Compound; Space group; System; experiment; Method; Calculated band gap [eV]
orthorhombic ZnY3N; Pmmm; lattice parameters set to MgY3N values; -; HSE12s; 0.0
cubic CrSn4; Im-3m; -; -; PBEsol+DMFT; 0.0
monoclinic C2F6S; P2_1/m; 4 GPa; -; DD-r2SCANH; 9.5
tetragonal LaCu2AsP; I4mm; -; -; SCAN; 0.0
TiMoSSe3; P3m1; +0.8% biaxial strain in the (0001) plane; -; vdW-DF3-opt2; 0.0
tetragonal Ru2CuAl; P4/mmm; lattice parameters set to Pt2CuAl values; -; LDA; 0.0
cubic MgScPdNi; F-43m; -; -; r2SCAN+rVV10; 0.0
cubic IrZnCuGa; F-43m; -; -; HSE06; 0.0
cubic LiCaCoH6; F-43m; +2% biaxial strain in (110), no Poisson relaxation; -; r2SCAN; 2.5
ferroelectric LiTaO3; R3c; +3% uniaxial strain along [0001], other dimensions held; unstrained LiTaO3 (R3c): band gap 4.7 eV; MS1; 4.2
hexagonal RbAuS; P-6m2; lattice parameters set to RbAgS values; -; r2SCAN; 0.0
Mo3Ir; Pm-3n; -; band gap 0 eV (a metal, no gap); HSE06; 0.0
Pb2ScNbO6; P4/mmm; on the lattice of Pb2AlNbO6; unstrained Pb2ScNbO6 (alloy, Pm-3m): band gap 3.2 eV (optical absorption edge); PBEsol; 1.1
monoclinic In3AlNAs3; Cm; -; -; HSEsol; 0.0
triclinic Cs2KLa3Te3Se3; P1; -; -; HISS+SOC; 2.5
monoclinic MgCdZnSe3; Cm; -; -; AM05+U; 1.5